When LiH2OCl [Cmcm] is calculated with DFT (PBEsol), the formation energy is -1.4 eV per atom. When it is measured, the formation enthalpy is -712.5 kJ/mol (powder, 298.15 K, National Bureau of Standards evaluation of thermochemical measurements).
We ran DFT (PBE) on wolframite-type ScTaO4 and found that its formation energy is -3.2 eV per atom.
We ran optB88-vdW on TiCr2NbO8 [Cmmm] (remark: doubtful: it includes the strain energy of another functional's geometry) and found that its formation energy is -2.9 eV per atom.
When CuAu3 [Pm-3m] is calculated with DFT (PBEsol), the formation energy is 0.0 eV per atom. In experiments on CuAu3 (phase not stated), the formation enthalpy is -16.1 kJ/mol (298 K).
When Ti3Mo4 [C2/m] is calculated with PET-OMAD-S (machine-learned potential), the formation energy is -0.1 eV per atom.
We ran rSCAN on Hf3ZrNb2N6 [P3m1] (remark: doubtful: it includes the strain energy of another functional's geometry) and found that its formation energy is -1.7 eV per atom.
We ran PET-OMat-S (machine-learned potential) on LaWAs3 [R-3c] and found that its formation energy is -0.3 eV per atom.
We ran rVV10 on Pb2OS [P-4m2] and found that its formation energy is -0.6 eV per atom.
We ran PET-OMAD-S (machine-learned potential) on TiMoN2 [P4/mmm] and found that its formation energy is -1.1 eV per atom.
We ran r²SCAN+D3(BJ) on SnGeSSe3 [P3m1] and found that its formation energy is -0.3 eV per atom.
We ran DFT (PBE) on a 2D sheet of InSe and found that its formation energy is -0.5 eV per atom.
We ran DFT (r2SCAN) on a 2D sheet of SrHfSe6 (remark: doubtful: it includes the strain energy of another functional's geometry) and found that its formation energy is -0.9 eV per atom.
We ran revPBE on epsilon-TiO (remark: doubtful: it includes the strain energy of another functional's geometry) and found that its formation energy is -2.4 eV per atom. As measured, TiO (NaCl type, Fm-3m) has a formation enthalpy of -517 kJ/mol, or -2.68 eV/atom.
We ran LAK on ZrTi2NiSi4 [Pm] (remark: doubtful: it includes the strain energy of another functional's geometry) and found that its formation energy is -0.5 eV per atom.
When NbMoN2 [P6_3/mmc] is calculated with DFT (PBE), the formation energy is -0.7 eV per atom.
When PdMoTe4 [P-3m1] is calculated with DFT (r2SCAN) (remark: doubtful: it includes the strain energy of another functional's geometry), the formation energy is -0.1 eV per atom.
When Fe2Co4InSi [R-3m] is calculated with DFT-LDA (remark: doubtful: it includes the strain energy of another functional's geometry), the formation energy is -0.1 eV per atom.
We ran rev-vdW-DF2 on WMo3Se8 [P-6m2] and found that its formation energy is -0.6 eV per atom.
We ran DFT (r2SCAN) on Ni3In3Sn2 [Pmm2] (remark: doubtful: it includes the strain energy of another functional's geometry) and found that its formation energy is 0.1 eV per atom.
When YSc4N5 [R-3m] is calculated with vdW-DF-cx (remark: doubtful: it includes the strain energy of another functional's geometry), the formation energy is -2.3 eV per atom.
We ran rev-vdW-DF2 on Mo2SSe2Te [P3m1] and found that its formation energy is -0.6 eV per atom.
When BiSb3Sn4O14 [R-3m] is calculated with PBE+D3(BJ) (remark: doubtful: it includes the strain energy of another functional's geometry), the formation energy is -1.5 eV per atom.
We ran DFT (r2SCAN) on HfWC2 [Pmm2] and found that its formation energy is -0.1 eV per atom.
We ran DFT (r2SCAN) on ScGe2NbO8 [I-4] (remark: doubtful: it includes the strain energy of another functional's geometry) and found that its formation energy is -2.6 eV per atom.
We ran DFT (PBE) on Rb2PbSnBr6 [P4/mmm] and found that its formation energy is -1.3 eV per atom.
When Ti2SnGeO8 [Cmm2] is calculated with WC, the formation energy is -2.5 eV per atom.
We ran DFT (PBE) on LuSmIn2 [Fm-3m] (remark: not the ground state) and found that its formation energy is -0.4 eV per atom.
We ran DFT (r2SCAN) on Ti3CrN4 [C2/m] (remark: doubtful: it includes the strain energy of another functional's geometry) and found that its formation energy is -1.6 eV per atom.
When Ca2Ni7B3 [P6/mmm] is calculated with DFT (PBE), the formation energy is -0.3 eV per atom.
We ran rev-vdW-DF2 on InGa5N6 [Cm] (remark: doubtful: it includes the strain energy of another functional's geometry) and found that its formation energy is -0.4 eV per atom.
We ran PET-MAD-S 1.6 (machine-learned potential) on Ge2Sb2S5 [Cm] and found that its formation energy is -0.2 eV per atom.
We ran MACE-MPA-0 (machine-learned potential) on InAs [P4/mmm] and found that its formation energy is 0.2 eV per atom. In experiments on InAs (F-43m), the formation enthalpy is -58.6 kJ/mol (298 K).